Computed values

Q: What does DFT-r2SCAN give for YRh2GeP in I4mm?
A: The D(E) averaged from about 0.2 eV below to about 0.2 eV above E_F is 0.534 states/eV per atom.

Task: estimate the DFT-r2SCAN result for FeCo2Sn in P4/mmm (+1.6% biaxial strain in the (001) plane).
Answer: D(E) averaged from about 0.2 eV below to about 0.2 eV above E_F 0.218 states/eV per atom, average electron speed at the Fermi level 6.990 10⁵ m/s, spin polarization ratio near the Fermi energy 34.23 %, max. atomic spin moment m_s 3.180 μ_B, energy relative to the unstrained structure 5.017 meV atom⁻¹ and average in-plane stress (σ_xx + σ_yy)/2 (tensile > 0) 3.886 GPa

Task: estimate the DFT-PBEsol result for Pb2HfZrO6 in Fm-3m.
Answer: heat of formation -2.51 eV/atom

Task: estimate the WC result for Ti2WRuN4 in P-6m2.
Answer: D(E) averaged from about 0.2 eV below to about 0.2 eV above E_F 0.546 states/eV per atom

Task: estimate the PBEsol+SOC result for Gd2Rh3Al in R-3m.
Answer: D(E) averaged from about 0.2 eV below to about 0.2 eV above E_F 0.460 states/eV per atom, max. atomic spin moment m_s 6.763 μ_B and largest orbital moment magnitude on any atom 0.038 μ_B

Q: What does DFT-HSE06 give for ferroelectric orthorhombic ZrO2 (+3% shear strain between [010] and [100])?
A: The calculated bandgap is 5.53 eV.
In the lab, unstrained ZrO2 (phase not stated) shows a band gap of 5.8 eV.

Task: estimate the DFT-r2SCAN result for CuAu-type CuGaS2.
Answer: calculated E_g^dir 0.895 eV
In the lab, CuGaS2 (chalcopyrite, I-42d) shows a band gap of 2.4 eV (300 K).

Q: What does DFT-HSE06 give for PtIn2SnO6 in R3?
A: The cell volume per atom is 12.7 A^3/atom.

Q: What does MACE-MPA-0 (machine-learned potential) give for TiCo2Al5 in P2/m?
A: The cell volume per atom is 13.9 A^3/atom.

Task: estimate the DFT-PBEsol result for Zn2As2O7 in P-1.
Answer: softest optical mode frequency at q = 0 (negative if unstable) 41.79 cm-1, strong optical absorption onset E_onset at 10 μm⁻¹ 3.724 eV, power reflection coefficient at 589 nm 13.48 %, refractive index at 589 nm 2.160, imaginary refractive index (589 nm) 0.003 and refractive index at 193 nm 2.083

Q: What does DFT-PBEsol give for Sc5In3 in C2/m?
A: The heat of formation is -0.40 eV/atom.

Task: estimate the DFT-r2SCAN result for Cu3Bi in Pmmn (on the lattice of Cu3Sn).
Answer: nearest-neighbor distance averaged over all atoms 2.517 Å and avg. NN distance at the Bi site (12 neighbors) 2.756 Å

Q: What does SOGGA11 give for Ru2Co11NiZn2 in I4/mmm (-2% biaxial strain in the (001) plane)?
A: The D(E) averaged from about 0.4 eV below to about 0.4 eV above E_F is 1.636 states/eV per atom, the spin polarization ratio near the Fermi energy is -19.68 % and the max. atomic spin moment m_s is 1.156 μ_B.

Task: estimate the DFT-HSE06 result for Ga3Ge2 in R-3m (remark: doubtful: it relaxed to a cell whose proportions differ from the given one's by over 8%).
Answer: calculated bandgap 0.00 eV

Task: estimate the revM11 result for Cs2Cu2ZrTe4 in C222 (-2.25% biaxial strain in the (001) plane, other dimensions held).
Answer: calculated bandgap 6.15 eV

Q: What does DFT-HSE06 give for YRu in P63/mmc (remark: without LO-TO splitting)?
A: The highest-frequency Γ mode without LO–TO splitting is 331 cm-1.

Q: What does PET-OMat-S (machine-learned potential) give for Ta4VW5 in P4/mmm?
A: The heat of formation is -0.07 eV/atom.

Task: estimate the DFT-HSE06 result for CdSnO3 in R-3c (+2% biaxial strain in the (0001) plane, other dimensions held).
Answer: calculated bandgap 2.09 eV
Measurements on unstrained CdSnO3 (Pnma) find a band gap of 3.0 eV (powder).

Task: estimate the vdW-DF2 result for CsSbTe2 in R3m.
Answer: incompressibility 23 GPa

Task: estimate the DFT-PBEsol result for Ni3Ga in I4/mmm.
Answer: heat of formation -0.31 eV/atom

Q: What does DFT-HSE06 give for MoPtSi in Cmmm?
A: The heat of formation is -0.28 eV/atom.

Task: estimate the TM result for CaPt3B in P4mm.
Answer: D(E) averaged from about 0.2 eV below to about 0.2 eV above E_F 0.342 states/eV per atom

Task: estimate the DFT-PBEsol result for FePt12In3 in P4/mmm.
Answer: cell volume per atom 15.5 A^3/atom

Task: estimate the DFT-r2SCAN result for LaPtAu2 in C2/c (+2.4% uniaxial strain along [100]).
Answer: first-shell Pt bond distance (max.) 3.187 Å and ⟨ε_⊥⟩ -0.889 %

Task: estimate the DFT (LDA) result for BaFeSeO6 in P312 (on the lattice of BaFeTeO6).
Answer: max. atomic spin moment m_s 1.718 μ_B

Q: What does DFT-PBEsol give for MnIr4Al5 in P4/mmm?
A: The D(E) averaged from about 0.2 eV below to about 0.2 eV above E_F is 0.319 states/eV per atom, the spin polarization ratio near the Fermi energy is -62.49 %, the max. atomic spin moment m_s is 1.389 μ_B, the magnetocrystalline anisotropy energy E_MCA (positive favors an easy axis) is 0.008 meV atom⁻¹, the K_MCA (> 0 for an easy axis) is 0.100 MJ/m³ and the orbital contribution to the magnetic moment of the most magnetic element is 0.048 μ_B.

Task: estimate the DFT-PBEsol result for Ti2Nb3Ru5 in P4/mmm (at 5 GPa).
Answer: cell volume per atom 14.6 A^3/atom

Task: estimate the DFT (LDA) result for SrGe2I6 in C2/m (remark: doubtful).
Answer: harmonic mean of the directional hole effective masses 0.920 m₀

Task: estimate the PET-OMat-S (machine-learned potential) result for Co2AuSn in P4/mmm (-1% biaxial strain in the (100) plane) (remark: without LO-TO splitting).
Answer: highest-frequency Γ mode without LO–TO splitting 229 cm-1

Q: What does DFT-r2SCAN give for Mo4CrAlN2 in P-6m2?
A: The D(E) averaged from about 0.2 eV below to about 0.2 eV above E_F is 0.877 states/eV per atom.

Q: What does TASK give for SnS2 in R-3m (at 2 GPa)?
A: The electron effective mass is 0.46 m₀.

Q: What does HSEsol give for KZnCoH6 in P312?
A: The electron effective mass is 1.28 m₀.